Computed values

We ran rSCAN on PbHf3 [Pm-3m] and found that its DOS near E_F (about ±0.4 eV) is 0.944 states/eV per atom.
When the (100) surface plane of Ni2Ti6N [C2/m] (10.1 Å thick film) is calculated with DFT-HSE06 (remark: doubtful: it includes the strain energy of another functional's geometry), the surface energy is 2.49 J m⁻².
When AuPdTi2Zr2 [I-4m2] is calculated with DFT-r2SCAN, the compression modulus is 134 GPa.
We ran DFT-PBEsol on a neutral Cu vacancy (site 2 of 3) in Sr2Cu4SnGe3 [P-4m2] (30-atom cell) and found that its DOS near E_F (about ±0.4 eV) is 0.438 states/eV per atom.
We ran DFT (LDA) on the (100) surface plane of W5Ta [C2/m] (19.0 Å thick film) (remark: doubtful: it includes the strain energy of another functional's geometry) and found that its surface energy is 4.67 J m⁻².
We ran PET-OMat-S (machine-learned potential) on iodine on the tellurium site (ITe) (site 1 of 3) in Hg6SSe2Te3 [P1] (1 in every 9 substituted) and found that its ΔE_sub is -0.42 eV.
When MoWTaP3 [R3] is calculated with r2SCAN+SOC, the DOS near E_F (about ±0.4 eV) is 0.437 states/eV per atom.
When a neutral silicon vacancy (VSi) (site 2 of 3) in Fe8Mn3Si5 [Pm-3m] (periodic cell with 32 atoms) is calculated with DFT-PBEsol, the DOS near E_F (about ±0.4 eV) is 0.729 states/eV per atom, the spin polarisation near the Fermi level is 69.99 %, the total magnetic moment per cell is 14 μ_B and the highest spin moment of any atom is 2.283 μ_B.
When the (10-10) surface plane of hexagonal BaBr2 (14.6 Å thick film) is calculated with DFT-r2SCAN, the electron affinity is 2.30 eV.
When aluminum on the magnesium site (AlMg) (site 3 of 3) in Cd3Mg3S5Se [Pm] (1 in every 6 substituted) is calculated with MACE-MPA-0 (machine-learned potential), the ΔE_sub is 1.32 eV.
We ran DFT-r2SCAN on copper on the silver site (CuAg) in Ag2Au [I4/mmm] (1 in every 18 substituted) and found that its a-axis length is 2.872 angstrom, its unit-cell parameter c is 12.47 angstrom, its average distance from the impurity site to the 12 nearest atoms is 2.858 angstrom and its relative variation of the volume per atom is -1.091 %.
When the (10-10) surface plane of CrV5 [P6_3/mmc] (8.5 Å thick film) is calculated with HSE12s, the computed bandgap is 0.00 eV.
We ran DFT (LDA) on the (111) surface plane of In2Hf6S [Fm-3m] (21.0 Å thick film) and found that its electron work function is 4.24 eV.
We ran DFT-PBEsol on a neutral Sb vacancy (5-fold site) in Sr3Pd4Sb4 [Immm] (33-atom cell) and found that its DOS near E_F (about ±0.4 eV) is 0.498 states/eV per atom.
We ran DFT-r2SCAN on Ge substituting for Si in V5RuSi2 [P-4m2] (1 in 8) and found that its a-axis length is 4.652 angstrom, its unit-cell parameter c is 4.713 angstrom, its average distance from the impurity site to the 12 nearest atoms is 2.632 angstrom and its relative variation of the volume per atom is 0.485 %.
We ran DFT-r2SCAN on the (110) surface of Y3Ag2Al [P4/mmm] (5.0 Å film) and found that its electron work function is 3.30 eV.
When the (001) surface plane of Ni3Rh2 [Immm] (12.8 Å thick film) is calculated with DFT-HSE06, the computed bandgap is 0.00 eV.
We ran DFT-HSE06 on the (100) surface of Ni5In [Cmmm] (5.5 Å film) and found that its computed bandgap is 0.00 eV.
When monoclinic ZnAs2 is calculated with PBE0, the computed maximum gap around the Fermi energy is 1.615 eV and the computed E_LUMO − E_HOMO is 1.615 eV. Measurements on ZnAs2 (P21/c) find a band gap of 0.98 eV (300 K, exciton line in transmission plus binding energy).
When Pd substituting for Ag in Ba4AgZn [P4/mmm] (25% Pd) is calculated with DFT-HSE06, the DOS near E_F (about ±0.4 eV) is 0.900 states/eV per atom.
When the (001) surface plane of NbTa2O6 [P4_2/mnm] (13.0 Å thick film) is calculated with DFT-PBEsol, the electron work function is 3.48 eV.
When the (11-20) surface of GaAl5 [P-6m2] (4.3 Å film) is calculated with DFT-PBEsol (remark: doubtful), the DOS near E_F (about ±0.2 eV) is 0.446 states/eV per atom.
We ran DFT-PBEsol on NiPdCo4 [Amm2] and found that its enthalpy of formation is 0.04 eV atom⁻¹.
We ran r2SCAN+D3(BJ)-ATM on the (11-20) surface of Cd2Zn3Se5 [R3m] (6.1 Å film) and found that its electron affinity is 3.75 eV.
When a neutral sulfur vacancy (VS) in Cu3CaS3 [R-3] (28-atom host supercell, chemical potentials taken from the elemental phases) is calculated with DFT-PBEsol, the defect formation enthalpy ΔH_f is 1.93 eV.
When TiBaSe3 [P3m1] is calculated with DFT-r2SCAN, the computed maximum gap around the Fermi energy is 0.655 eV and the computed E_LUMO − E_HOMO is 0.655 eV. In experiments on TiBaSe3 (P31c), the band gap is 0.2 eV (lowest absorption edge in polarised infrared transmission).
When the (11-20) surface plane of Ga2Mo3VC2 [P3m1] (4.5 Å thick film) is calculated with DFT-r2SCAN, the surface energy is 2.39 J m⁻².
When the (110) surface plane of GaAgSr2 [P4/mmm] (10.8 Å thick film) is calculated with DFT-r2SCAN, the average nearest-neighbor distance is 3.199 angstrom, the slab thickness between the outermost nuclei is 8.508 angstrom and the min. internuclear distance is 3.154 angstrom.
When the (110) surface plane of PdMoTa2 [P4/mmm] (4.6 Å thick film) is calculated with DFT-HSE06 (remark: doubtful: it includes the strain energy of another functional's geometry), the surface energy is 2.30 J m⁻².
When silicon on the aluminum site (SiAl) in AlZn2LiO4 [I-42m] (1 in every 5 substituted) is calculated with MACE-MPA-0 (machine-learned potential), the ΔE_sub is 0.60 eV.
We ran PET-MAD-S 1.6 (machine-learned potential) on a neutral Rh vacancy in Ca2Rh3P [R-3m] (24-atom cell, from the pure elements) and found that its defect formation enthalpy ΔH_f is 1.32 eV.
When oxygen on the fluorine site (OF) (next to 1 Zn) in ZnFr2F4 [I4/mmm] (1 in every 20 substituted) is calculated with r2SCAN+D3(BJ), the total magnetic moment per cell is 1 μ_B and the highest spin moment of any atom is 0.812 μ_B.